At the r2SCAN level, the (0001) surface of Sr3AlN3 in P63/m shows an ionization energy of 3.41 eV.
At the r2SCAN level, perovskite manganese metagermanate shows a formation energy per atom of -1.82 eV atom⁻¹.
According to r2SCAN+rVV10, CuMg2InSe4 in I-42m has a magnetization M of 0.00 Bohr magnetons per atom.
At the PBEsol level, Bi5Ir2O12 in #12 shows a formation energy per atom of -1.11 eV atom⁻¹.
At the r2SCAN level, MnRu3 in #194 (NSP calculation) shows a formation energy per atom of 0.13 eV atom⁻¹.
At the r2SCAN+rVV10 level, Ba2InTaO6 (barium indium tantalate) in #225 shows a crystal density of 7.80 g/cc, a formation energy with respect to competing phases of -78 meV atom⁻¹ and an E_coh of 6.31 eV atom⁻¹.
According to r2SCAN, Al3Ni2Sc3 in #189 has a formation energy per atom of -0.52 eV atom⁻¹.
At the r2SCAN+rVV10 level, Bi4PbTe7(0001) surface in #164 shows a surface energy of 0.16 J/m2.
At the r2SCAN level, CaMg2Sb2 in #164 shows a formation energy per atom of -0.89 eV atom⁻¹.
According to r2SCAN, NiSi2 in Fm-3m has a ΔE (rutile) of 397 meV atom⁻¹.
According to r2SCAN, the (10-1) surface of Al3BN4 in Cm has a surface energy of 2.03 J/m2.
According to r2SCAN, Hf2TiN3 in P-3m1 has a bulk modulus K of 275 GPa.
According to r2SCAN, InPd8 in #139 has a formation energy per atom of -0.23 eV atom⁻¹.
According to r2SCAN, FeGe2Mn(100) surface in #4 has a surface energy of 1.09 J/m2.
At the r2SCAN level, CaI4Li2 in #12 shows a magnetization M of 0.00 Bohr magnetons per atom.
At the r2SCAN level, MgO (magnesium oxide) shows a cell volume per atom of 9.2 Å^3/atom. Measurements on it find a volume of 9.34 Å³/atom (296 K, diffraction).
At the r2SCAN level, a (010)-oriented surface of Na2CN2 (disodium cyanamide) in #12 shows an ionization energy of 4.58 eV.
At the a Pourbaix diagram (r2SCAN, with tabulated energies of ions and oxides) level, A15 GeV3 in #223 (pH: 7) shows a Gibbs free energy relative to the stable Pourbaix phases at 1.23 V and pH 7 of 6.73 eV atom⁻¹, a fraction of non-O, non-H atoms dissolved or released as gas at pH 7 and 1.23 V of 100 % and a volume of O-bearing solid corrosion products normalized to the volume of material consumed (pH 7, 1.23 V) of 0.0.
According to PBEsol+DMFT at 600 K with a fixed double counting, Co5GaY5 in #63 has a DMFT magnetic-ion character of the band-edge states (lesser of the two edge values, 0 if there is no gap or a broad band defines it) of 0.00 %.
At the the RPA on formation and cohesion (on r2SCAN's orbitals) level, anti-rutile dititanium nitride shows a RPA cohesive energy of 5.97 eV atom⁻¹.
According to r2SCAN+rVV10, InRbTe2 in #140 has a crystal density of 5.27 g/cc, a formation energy with respect to competing phases of -83 meV atom⁻¹ and an E_coh of 3.02 eV atom⁻¹.
According to diffusion Monte Carlo on cohesion (with LDA's fixed nodes), Al4BaO7 in #15 has a diffusion Monte Carlo cohesive energy of 6.36 eV atom⁻¹.
According to optB86b-vdW, Ba2Hg in #139 has a cell volume per atom of 43.1 Å^3/atom. When it is measured, the volume is 44.66 Å³/atom (diffraction).
At the AFQMC on cohesion (with the RPA's size correction) level, CaCN2 in R-3m shows an AFQMC atomization energy per atom of 5.71 eV atom⁻¹ and a correlation fraction of the cohesive energy (E_coh^corr/E_coh) of 36 %.
At the the RPA on formation and cohesion (on r2SCAN's orbitals) level, BN (boron nitride) in #194 shows a RPA cohesive energy of 6.48 eV atom⁻¹ and a RPA-calculated E_form of -1.29 eV atom⁻¹. As measured, BN (P63/mmc) has a cohesive energy of 6.6 eV per atom (hexagonal) and a formation enthalpy of -254.4 kJ/mol (hexagonal, 298 K).
At the rev-vdW-DF2 level, rock-salt lead selenide in #225 shows a cell volume per atom of 29.3 Å^3/atom. In experiments on it, the volume is 28.45 Å³/atom (120 K, diffraction).
At the r2SCAN level, BaCaZn2Ge2 in P-3m1 (no spin) shows a shear elastic modulus of 38.7 GPa and an E-modulus of 92.4 GPa.
According to r2SCAN, LaNi2Al3 in Cmcm has a bulk modulus K of 105 GPa.
According to HSE06, α'-strontium orthosilicate has a calculated smallest valence-to-conduction band separation at the same k-point of 6.24 eV and a calculated SOC-corrected band gap of 6.24 eV.
At the r2SCAN+rVV10 level, PbSiTe3 in #162 shows a crystal density of 6.36 g/cc, a formation energy with respect to competing phases of 45 meV atom⁻¹, an E_coh of 3.29 eV atom⁻¹ and a N(E_F) of 0.60 per eV per atom.
At the r2SCAN+U+rVV10 level, the (110) surface of Ti2SnO6 in P42/mnm shows a surface energy of 1.05 J/m2.
According to r2SCAN, C3Nb2Ti in #71 has a bulk modulus K of 297 GPa.